formula  symmetry  system  theory  remark  average volume per atom [A^3/atom]  observed
IrMoO5  Amm2  +3% biaxial strain in the (001) plane  DFT (PBE)  -  14.0  -
CoCu2Ti  P4mm  -  DFT (PBEsol)  -  12.1  -
YCu4Al8  No. 139  -  DFT (PBE)  -  15.3  -
ZrTi5N6  No. 12  -  SevenNet-0 (machine-learned potential)  -  10.0  -
FeGe2SeTe2  P3m1  -  r2SCAN meta-GGA  not the ground state  23.7  -
TaGe2 (tantalum digermanide)  No. 139  at a pressure of 3 GPa  PW91  -  16.2  TaGe2 (P6222) at ambient pressure: volume 15.79 Å³/atom (diffraction)
HgZn5Se3Te3  No. 156  -  DFT (PBEsol)  -  26.1  -
Fe2Ga  No. 65  -  PET-OMat-S (machine-learned potential)  -  12.7  -
LaYH6O6  No. 174  -  LAK  -  9.6  -
ScCo3B2  No. 191  -  DFT (PBE)  -  10.2  volume 10.23 Å³/atom (diffraction)
Ta3B2Si  No. 164  uniaxial strain ε = +2.4% along [0001]  DFT-LDA  -  13.3  -
ZrTaSiGe  Pmm2  at 16 GPa  r2SCAN meta-GGA  -  15.8  -
AuAg2PdIn  R3m  -  SevenNet-l3i5 (machine-learned potential)  -  18.5  -
AlN (aluminium nitride)  -  -  MACE-MPA-0+D3(BJ) (machine-learned potential)  -  10.4  volume 10.43 Å³/atom (diffraction)
PtAu4  No. 229  -  r2SCAN meta-GGA  -  21.7  -
W (wolfram)  -  under biaxial strain of -0.5% in the (110) plane  DFT (PBEsol)  -  15.6  unstrained W (Im-3m): volume 15.85 Å³/atom (diffraction)